DFT (PBEsol) run on ZrTiSi2 (Pmc21) finished: V/N = 16.0 A^3/atom
rigid-ion Morse (force field) run on tetragonal perovskite BaO3Ti (remark: doubtful) finished: V/N = 12.8 A^3/atom; vs experiment: volume = 12.81 Å³/atom (298 K, diffraction)
PBE+D3(BJ) run on zinc-blende InAs (F-43m) finished: V/N = 28.6 A^3/atom; vs experiment: volume = 27.79 Å³/atom (diffraction)
DFT (PBEsol) run on Cs2Pt3S4 (Fmmm) finished: V/N = 26.4 A^3/atom; vs experiment: volume = 26.22 Å³/atom (diffraction)
rev-vdW-DF2 run on MoSeTe3W (Pm) finished: V/N = 24.3 A^3/atom
TPSS run on B1 ClNa finished: V/N = 22.9 A^3/atom; vs experiment: volume = 22.42 Å³/atom (295 K, diffraction)
PBEsol+D3(BJ) run on BiSbTe3 (R3m) finished: V/N = 31.6 A^3/atom
DFT (PBEsol) run on MoO9W2 (P-3m1) finished: V/N = 13.7 A^3/atom
PBE+D3(BJ) run on GaInSSe (R3m) finished: V/N = 25.1 A^3/atom
DFT (PBEsol) run on AlGaSb2 (P3m1) finished: V/N = 28.9 A^3/atom
MACE-MPA-0 (machine-learned potential) run on wurtzite MgS (P6_3mc) finished: V/N = 23.2 A^3/atom; vs experiment: MgS (Fm-3m): volume = 17.61 Å³/atom (diffraction)
DFT (PBEsol) run on Ni (Fm-3m) finished: V/N = 10.4 A^3/atom; vs experiment: volume = 10.94 Å³/atom (diffraction)
MACE-MPA-0+D3(BJ) (machine-learned potential) run on GeNa2O4Zn (C2/m) finished: V/N = 10.6 A^3/atom; vs experiment: GeNa2O4Zn (Pc): volume = 13.26 Å³/atom (diffraction)
DFT (PBE) run on Si4TaTi (Amm2) finished: V/N = 14.7 A^3/atom
DFT (PBE) run on NiRu (P4/mmm) finished: V/N = 12.4 A^3/atom
MACE-MPA-0+D3(BJ) (machine-learned potential) run on Bi3Sb3Se4Te5 (Cm) finished: V/N = 30.6 A^3/atom
SevenNet-0 (machine-learned potential) run on HgS5Zn4 (R3m) finished: V/N = 21.5 A^3/atom
DFT (r2SCAN) run on ilmenite-type MgSnO3 (R-3) finished: V/N = 11.2 A^3/atom
DFT (PBE) run on CaGa3Si (I4mm) finished: V/N = 20.4 A^3/atom
DFT-LDA run on cubic CdF2 finished: V/N = 12.3 A^3/atom; vs experiment: volume = 13.03 Å³/atom (diffraction)
MACE-MPA-0+D3(BJ) (machine-learned potential) run on α-Bi2Se3 finished: V/N = 28.3 A^3/atom; vs experiment: volume = 28.38 Å³/atom (diffraction)
DFT (PBE) run on Nb2O10TaV (Pm) finished: V/N = 16.9 A^3/atom
PET-MAD-S 1.6+D3(BJ) (machine-learned potential) run on alpha-MgCl2 (R-3m) finished: V/N = 22.1 A^3/atom; vs experiment: volume = 21.88 Å³/atom (diffraction)
DFT (PBEsol) run on C5Hf5NZr (Cm) finished: V/N = 12.2 A^3/atom
DFT (PBE) run on B2 CsI finished: V/N = 50.9 A^3/atom; vs experiment: volume = 47.62 Å³/atom (diffraction)
DFT (PBEsol) run on Co6IrPd (Pmm2) finished: V/N = 11.6 A^3/atom
DFT (PBE) run on CaO6V2 (C2/m) finished: V/N = 15.6 A^3/atom
r2SCAN+rVV10 run on Hg3Zn3TeS2Se3 (P31m) finished: V/N = 25.3 A^3/atom
DFT (PBE) run on WC-type NNb finished: V/N = 10.9 A^3/atom; vs experiment: volume = 10.44 Å³/atom (diffraction)
DFT (PBE) run on α-GeTe finished: V/N = 27.8 A^3/atom; vs experiment: GeTe (Fm-3m): volume = 27.16 Å³/atom (diffraction)
SevenNet-0 (machine-learned potential) run on In2GaP3 (I-4m2) finished: V/N = 24.4 A^3/atom
PET-MAD-S 1.6+D3(BJ) (machine-learned potential) run on AlAsInSb (Pmn2_1) finished: V/N = 28.4 A^3/atom